EAM (force field) gives Pt3Au (space group Cmmm) an atomic volume of 15.5 Å3/atom.
SCAN predicts that Au2CoSn (space group F-43m) (remark: doubtful: it includes the strain energy of another functional's geometry) has a formation energy from the elements of 0.07 eV/atom.
DFT-r2SCAN gives ZnFeTa₂ (space group P4/mmm, tetragonal) a Debye characteristic temperature from elastic data of 334.4 K.
Stillinger-Weber (force field) gives Hg₅SSeTe₃ (space group R3m, rhombohedral) (ε_biax = -1.6% in the (0001) plane) an atomic volume of 30.1 Å3/atom.
DFT-r2SCAN predicts that Nb₃Ta₈ (space group C2/m, monoclinic) (ε_biax = -3% in the (001) plane) has a calculated band gap of 0.00 eV.
PBEsol+SOC predicts that EuZnSbF (space group P4/nmm) (+0.75% shear strain between [001] and [100]) has a magnetization M of 1.72 μ_B/atom.
SevenNet-l3i5 (machine-learned potential) predicts that CoTi₆S₂ (space group P6̄2m, hexagonal) has an elastic tensor component C44 of 59.61 GPa, a ν_VRH of 0.368, a longitudinal acoustic velocity (polycrystalline average) of 6.052 km/s, an isotropic aggregate VS of 2.763 km/s and a Debye characteristic temperature from elastic data of 381.6 K.
DFT-PBEsol gives VTaNb₂Ge₂ (space group Immm, orthorhombic) a Debye characteristic temperature from elastic data of 361.5 K.
DFT-HSE06 gives Pb₂Sn₄STe₅ (space group P3m1, trigonal) (+3% [112̄0] uniaxial strain, lateral dimensions fixed) (remark: doubtful: the cells may differ in a second way, such as a distortion that only some of them made, so their differences needn't come from the stated change) a calculated band gap of 0.62 eV.
DFT-PBEsol gives Fe₂Se₃ (space group R3̄, rhombohedral) (spin-polarized, FM) a magnetization M of 0.38 μ_B/atom.
DFT-PBEsol predicts that Cd₂BaLi₂Ge₂ (space group R3̄m, rhombohedral) (uniaxial [11̄00] strain of -1%) has an a-axis lattice constant of 4.521 Å, a c-axis lattice parameter of 25.86 Å, a ρ of 5.636 g/cm^3, a nearest-neighbor distance averaged over all atoms of 2.793 Å, a smallest first-neighbour distance of cadmium of 2.673 Å and a longest Cd bond length in the first coordination shell of 2.794 Å. When unstrained Cd2BaLi2Ge2 (R-3m) is measured, a = 4.593, c = 26.119 Å (single crystal, 200 K, single-crystal X-ray diffraction).
PET-OMat-S (machine-learned potential) predicts that VWCd₂N₄ (space group P6̄m2, hexagonal) has a formation energy from the elements of -0.11 eV/atom.
DFT-r2SCAN gives Ti2GeAs3 (space group P-4m2) a formation energy from the elements of -0.64 eV/atom.
DFT-HSE06 gives AlGaSc₂N₄ (space group P4mm, tetragonal) a calculated band gap of 1.39 eV.
DFT-r2SCAN gives InAg₂CuBa (space group I4mm, tetragonal) (uniaxial [001] strain of -3%) a DOS within ~0.2 eV of EF of 0.388 states/eV per atom, an E_strain of 2.967 meV atom⁻¹ and an applied uniaxial stress (σ > 0 for tension) of -1.412 GPa.
GW (G0W0@HSE06) predicts that MgF2 (space group Cmce) has a calculated band gap of 12.09 eV. Experimentally, MgF2 (P42/mnm) has a band gap of 12.2 eV.
DFT-r2SCAN predicts that Fe₇Ge (space group Fm3̄m, cubic) (lattice fixed to that of Ni₇Ge) has a magnetization M of 2.22 μ_B/atom.
DFT-r2SCAN predicts that AlPbZnZr (space group Pmmm, orthorhombic) (ε_biax = -0.8% in the (001) plane) has a DOS within ~0.2 eV of EF of 0.418 states/eV per atom, an E_strain of 0.956 meV atom⁻¹ and an average in-plane stress (tensile positive) of -0.829 GPa.
MACE-MPA-0+D3(BJ) (machine-learned potential) predicts that SOBr₂ (space group P2₁/m, monoclinic) has a Voigt–Reuss–Hill shear modulus of 5.51 GPa, a Young's modulus E in the Hill approximation of 14.16 GPa and a ν_VRH of 0.285.
MS-B86bl predicts that PbAuZr (space group Pnma, orthorhombic) has a DOS within ~0.4 eV of EF of 0.460 states/eV per atom.
r2SCANh gives CsTl2NbTe4 (space group I-42m) a calculated band gap of 2.39 eV.
r2SCAN+rVV10 gives VAg6In (space group P4/mmm) (remark: not the ground state) a formation energy from the elements of 0.11 eV/atom.
ωB97X gives BiPTe₂S₄ (space group P1, triclinic) (P = 2 GPa) (remark: doubtful: the cells may differ in a second way, such as a distortion that only some of them made, so their differences needn't come from the stated change) a calculated band gap of 5.66 eV.
DFT-HSE06 predicts that Al₈P₅Bi₃ (space group Amm2, orthorhombic) has an isotropic aggregate VS of 3.022 km/s and a Debye characteristic temperature from elastic data of 345.8 K.
DFT-r2SCAN predicts that Cd3N2 (space group P-3m1) has a 589 nm reflectivity of 32.50 %, a refractive index at 589 nm of 3.361, a k at 589 nm of 0.948, a refractive index at 193 nm of 1.932 and a k at 193 nm of 1.311.
MACE-MPA-0 (machine-learned potential) predicts that Pd₃Sb₂ (space group Ibam, orthorhombic) has an atomic volume of 19.4 Å3/atom.
DFT-PBEsol gives In4AlP3Sb2 (space group I-4m2) an atomic volume of 27.9 Å3/atom.
DFT-HSE06 gives Rb4SnPb3Br12 (space group I4/m) (on the lattice of Cs4SnPb3Br12) a calculated minimum direct energy gap of 2.311 eV.
vdW-DF3-opt1 predicts that CuAu₃Sc₄ (space group P4/mmm, tetragonal) has a DOS within ~0.2 eV of EF of 0.771 states/eV per atom.
DFT-PBEsol gives Co₃Fe₂Ge (space group P3̄m1, trigonal) an a-axis lattice constant of 3.971 Å, a c-axis lattice parameter of 4.902 Å, a ρ of 8.960 g/cm^3 and a nearest-neighbor distance averaged over all atoms of 2.424 Å.
PBEsol+DMFT gives Mo₂W₂SeTe₇ (space group Cm, monoclinic) a largest lasting magnetic moment of any d shell in the paramagnetic regime of 0.000 μ_B and a largest equal-time local magnetic moment of any d shell of 1.778 μ_B.
DFT-HSE06 gives Ti7Sn (space group I4/mmm) (on the lattice of V7Sn) an elastic tensor component C33 of 337.4 GPa, an elastic tensor component C44 of 95.50 GPa, a ν_VRH of 0.384, a longitudinal acoustic velocity (polycrystalline average) of 6.749 km/s, an isotropic aggregate VS of 2.929 km/s and a Debye characteristic temperature from elastic data of 408.7 K.